crystal  symmetry  case  theory  remark  result  lab value
CdS (cadmium sulfide)  #186  P = 4.5 GPa  DFT (PBE)  -  harmonic mean of the directional hole effective masses 0.323 m_0  CdS (wurtzite, zincblende) at ambient pressure: hole mass = 0.8 m_e (300 K)
ordered ZnSe$_{0.5}$Te$_{0.5}$  #6  Pm-type order, 44% pairs of dissimilar atoms  DFT-LDA  doubtful: it includes the strain energy of another functional's geometry  energy measured from that of the Pm ordering with an unlike-pair fraction of 56% 7.383 meV atom⁻¹  -
RhCu intermetallic  #187  -  DFT (PBEsol)  -  DOS within ~0.2 eV of E$_{F}$ 1.372 states/eV per atom; average electron speed at the Fermi level 2.765 10⁵ m/s; spin polarization around the Fermi energy -11.97 %; max. atomic spin moment m$_{s}$ 0.260 μ_B  -
RuCoAl$_{2}$ intermetallic  #225  -  DFT (PBE)  -  a-axis length 5.868 Å; density 7.032 g/cm^3; mean NN distance 2.541 Å  -
cesium cobalt fluoride Cs$_{2}$CoF$_{4}$  #139  -  PBE+U  -  computed E$_{CBM}$ − E$_{VBM}$ over the mesh k-points only (may exceed the true E$_{g}$, taken as 0 if below 0.1 eV) 3.37 eV  -
Mo2FeCo3Ga2  Pn-3m  -  DFT (PBE)  -  a-axis length 5.888 Å  -
ordered Hg$_{0.125}$Mg$_{0.875}$Te  #6  -  HSE06@PBE  -  computed smallest direct gap 2.128 eV  -
cadmium tin oxide CdSnO$_{2}$  #129  -  DFT (PBEsol)  -  DOS within ~0.2 eV of E$_{F}$ 0.192 states/eV per atom  -
spinel magnesium orthosilicate  -  ε_[001] = +1%, uniaxial  DFT (PBEsol)  -  density 3.529 g/cm^3; mean NN distance 1.785 Å; minimum first-shell coordination distance d$_{min}$ of O 1.675 Å; distance from oxygen to the furthest atom in its first coordination sphere 1.675 Å; average lateral strain -0.248 %  unstrained Mg2SiO4 (γ spinel, Fd-3m): density = 3.55 g/cm³ (298 K, magnesium end-member)
HfZrSe4  -  sheet  DFT-LDA  doubtful: the gap is so narrow that the bands may be inverted  harmonic mean of the directional hole effective masses 0.156 m_0  -
ordered In$_{0.5}$Al$_{1.5}$O$_{3}$  #8  under biaxial strain of -0.5% in the (001) plane  DFT (PBE)  -  electron effective mass 0.34 m_0  -
SnBi intermetallic  #166  -  DFT (PBE)  -  E$_{f}$ 0.1 eV per atom  -
magnesium zinc oxide Mg$_{2}$ZnO$_{3}$  #71  -  DFT (PBEsol)  without LO-TO splitting  highest optical phonon frequency at Γ 488 1/cm  -
manganese palladium germanide MnPdGe  #189  (0001)-layered antiferromagnetic order  DFT (PBE)  -  a-axis length 6.648 Å; c 3.616 Å; density 8.423 g/cm^3; mean NN distance 2.567 Å  MnPdGe (P-62m): a = 6.645 Å
ordered Mg$_{0.25}$Zn$_{0.75}$S$_{0.5}$Se$_{0.5}$  #156  ε_[0001] = -2.25%, uniaxial  MACE-MPA-0 (machine-learned potential)  without LO-TO splitting  highest optical phonon frequency at Γ 355 1/cm  -
KCaPbNbO6  F-43m  -  DFT (PBEsol)  -  E$_{f}$ -2.1 eV per atom  -